- chalcopyrite CdSiP₂: RPBE elastic constant C33 93.7 GPa, elastic constant C44 51.6 GPa, elastic constant C66 47.4 GPa
- ZnTe: optB88-vdW elastic constant C33 63.5 GPa, elastic constant C44 29.2 GPa, elastic constant C66 29.2 GPa; vs measured: C44 31.2 GPa (300 K)
- theta-CuAl₂: SCAN elastic constant C33 220 GPa, elastic constant C44 45.7 GPa, elastic constant C66 52.3 GPa
- hcp Tm (space group P6₃/mmc): AM05 elastic constant C33 96.3 GPa, elastic constant C44 31.5 GPa, elastic constant C66 32.2 GPa; vs measured: C33 81.5 GPa (ultrasonic velocities at room temperature), C44 28.2 GPa (ultrasonic velocities at room temperature)
- orthorhombic K₂SO₄: revPBE+D3 elastic constant C33 53.1 GPa, elastic constant C44 12.5 GPa, elastic constant C66 17.9 GPa
- AlB2-type CrB₂ (space group P6/mmm): rev-vdW-DF2 elastic constant C33 443 GPa, elastic constant C44 153 GPa, elastic constant C66 236 GPa; vs measured: C33 343.3 GPa (single crystal, 300 K, rectangular parallelepiped resonance), C44 143.1 GPa (single crystal, 300 K, rectangular parallelepiped resonance), C66 233.2 GPa (single crystal, 300 K, rectangular parallelepiped resonance)
- titanite (CaTiSiO₅) (space group C2/c): PBE0 elastic constant C33 263 GPa, elastic constant C44 58.5 GPa, elastic constant C66 77.1 GPa
- CaZn₂ (space group Imma): B3LYP elastic constant C33 70.3 GPa, elastic constant C44 18.9 GPa, elastic constant C66 13.3 GPa
- rutile (TiO₂): PBEsol elastic constant C33 500 GPa, elastic constant C44 120 GPa, elastic constant C66 229 GPa; vs measured: C33 480 GPa (rutile, 298 K), C44 126 GPa (rutile, single crystal, 298 K), C66 194.77 GPa (rutile, single crystal, 298 K)
- A15 Mo₃Si (space group Pm-3n): rVV10 elastic constant C33 457 GPa, elastic constant C44 109 GPa, elastic constant C66 109 GPa; vs measured: C44 130 GPa (single crystal, nanoindentation)
- rock-salt ZrN (space group Fm-3m): BEEF-vdW elastic constant C33 520 GPa, elastic constant C44 114 GPa, elastic constant C66 114 GPa; vs measured: C44 138 GPa (rock salt)
- delta-MoN (space group P6₃mc): r2SCAN elastic constant C33 752 GPa, elastic constant C44 253 GPa, elastic constant C66 150 GPa
- rhombohedral LaAlO₃: B3LYP elastic constant C33 382 GPa, elastic constant C44 115 GPa, elastic constant C66 109 GPa; vs measured: C33 411 GPa (Brillouin scattering and ultrasound), C44 121 GPa (Brillouin scattering and ultrasound), C66 93 GPa (Brillouin scattering and ultrasound)
- Be4Si2O7(OH)2 (space group Cmc21): LAK elastic constant C33 249 GPa, elastic constant C44 97.4 GPa, elastic constant C66 64.9 GPa
- Zr2InC MAX phase (space group P63/mmc): revPBE+D3 elastic constant C33 245 GPa, elastic constant C44 84.9 GPa, elastic constant C66 101 GPa
- ReB4 (space group P63/mmc): LDA elastic constant C33 1077 GPa, elastic constant C44 195 GPa, elastic constant C66 236 GPa